HfPtS4 [P2/m] was studied in HSE03, where its computed E_g^dir equals 1.654 eV. Within EAM (force field), Ti2Co3Al3 [P-4m2] (-1.5% biaxial strain in the (001) plane) is found to have a volume of 14.6 Å³/atom. Within PET-OMAD-S (machine-learned potential), TaVN2 [P-6m2] (-1% biaxial strain in the (0001) plane) (remark: without LO-TO splitting) is found to have a top zone-centre optical mode of 643 cm-1. A sheet of Bi2Te3 was studied in GGA-PBE, where its ionisation energy equals 5.48 eV. As measured, MnB (Pnma) has a = 5.56, b = 2.977, c = 4.145 Å (diffraction, on the paper's own axes). As measured, MnB (Pnma) at ambient pressure has a density of 6.2 g/cm³ (288 K). Within GGA-PBEsol, FeB-type manganese monoboride (at 3 GPa) is found to have a length of lattice vector a of 5.343 angstrom, a b of 2.953 angstrom, a lattice parameter c of 4.059 angstrom, a density ρ of 6.819 g/cm³, an average distance from each atom to its closest neighbor of 1.963 angstrom and a minimum first-shell distance around B of 1.794 angstrom. Within DFT-LDA, 1T-TiSe2 [P-3m1] (at 6 GPa) is found to have a density of states within about 0.2 eV of the Fermi energy of 0.331 states/eV per atom and an average electron speed at the Fermi level of 5.021 10⁵ m/s. Within DFT-LDA, MoReTe4 [P-6m2] is found to have a magnetic moment per atom of 0.03 Bohr magnetons per atom. Within PET-OMat-S+D3(BJ) (machine-learned potential), ordered Mg0.75Zn0.25O [Pm-3m] is found to have a Debye characteristic temperature from elastic data of 787.7 K. BaSnO2F2 [R3m] was studied in SevenNet-0 (machine-learned potential), where its heat of formation equals -2.37 eV/atom. Within PET-OMAD-S (machine-learned potential), ordered W0.5Mo0.5O3 [Imma] (+0.5% biaxial strain in the (100) plane) is found to have an E(ε) − E(0) of 0.853 meV atom⁻¹ and an average in-plane stress (σ_xx + σ_yy)/2 (tensile > 0) of 1.892 GPa. Experimentally, CoMnP (Pnma) has a saturation moment per atom of 1 μB (approximate). CoMnP [P-62m] was studied in DFT-LDA, where its magnetic moment per atom equals 0.89 Bohr magnetons per atom. Within PET-OMAD-S (machine-learned potential), AlB7N8 [Imm2] (remark: doubtful: it includes the strain energy of another functional's geometry) is found to have a heat of formation of -1.06 eV/atom. CoNiCu [Imm2] (+3% biaxial strain in the (100) plane) was studied in SevenNet-l3i5 (machine-learned potential), where its E(ε) − E(0) equals 25.15 meV atom⁻¹ and its average in-plane stress (σ_xx + σ_yy)/2 (tensile > 0) equals 11.74 GPa. MgI2 [R-3m] was studied in PBE+D3(BJ), where its Hill-averaged shear modulus G_H equals 10.51 GPa, its VRH Young's modulus equals 26.30 GPa, its elastic stiffness constant C11 equals 49.38 GPa, its elastic stiffness constant C12 equals 13.55 GPa and its elastic stiffness constant C13 equals 6.14 GPa. Within PBE+D3(BJ), BiSb3S3Te3 [R3m] (-3% uniaxial strain along [100]) is found to have a ⟨ε_⊥⟩ of 1.060 %. Within SevenNet-0 (machine-learned potential), Ni2Cu5 [R-3m] (-2.4% biaxial strain in the (0001) plane) is found to have a volume of 11.1 Å³/atom.